Computed values

- Be3SiB2 (Ia-3): r2SCAN+rVV10 crystallographic density Dx 2.49 g/cm³, cohesive energy 4.91 eV per atom
- Zn2KSb2 (P-3m1): r2SCAN crystallographic density Dx 4.84 g/cm³, E_compound − E_competing phases 43 meV atom⁻¹, cohesive energy 2.08 eV per atom, N(EF) 0.39 per eV per atom
- SnNiTh (F-43m), compare: elements: LDA volume in the local-density approximation 22.34 Å^3/atom, E_form calculated within the LDA -0.699 eV per atom; vs experiment: volume 23.35 Å³/atom (diffraction)
- LiNi4As2 (P42/mnm): r2SCAN net magnetic moment μ 0.0 μ_B/atom
- lithium tungsten oxide(IV): HSE06 calculated energy band gap 5.3 eV; vs experiment: Li2WO4 (R-3): optical gap 3.5 eV (indirect allowed Tauc fit, UV-Vis Kubelka-Munk Tauc plot)
- NaLiTe (Pnma): r2SCAN+rVV10 net magnetic moment μ 0.0 μ_B/atom
- Co2K3O5 (P1): r2SCAN+U ΔHf -1.4 eV per atom
- TiLi2N2 (Pmma): HSE06 calculated minimum direct band gap 2.81 eV, crystallographic density Dx 2.84 g/cm³